| formula | symmetry | case | measured | theory | atomic volume [Å^3/atom] |
|---|---|---|---|---|---|
| Al2AsPO8 | P222 | -2.4% biaxial strain in the (100) plane | - | SevenNet-0+D3(BJ) (machine-learned potential) | 13.7 |
| trigonal SnSi2C3 | P3m1 | (0001)-plane biaxial strain: -1% | - | revTPSS | 12.3 |
| WZ InP | - | - | InP (F-43m): volume = 25.27 Å³/atom (diffraction) | r2SCAN+D3(BJ) | 25.4 |
| tetragonal Sr2TiNbO6 | I4/m | +1% strain applied along the [100] axis | - | DFT-PBEsol | 12.4 |
| tetragonal HfZn2Al | P4/mmm | - | - | DFT (LDA) | 15.4 |
| monoclinic YTaO4 | P2_1 | (001)-plane biaxial strain: +0.8% | unstrained YTaO4 (P2/c): volume = 12.21 Å³/atom (diffraction) | PET-OMat-S+D3(BJ) (machine-learned potential) | 12.0 |
| trigonal Co7Fe3 | P3m1 | - | - | PET-OMat-S (machine-learned potential) | 10.8 |
| trigonal Mg2AsCl | P3m1 | (0001)-plane biaxial strain: -1.2% | - | DFT-PBE | 23.2 |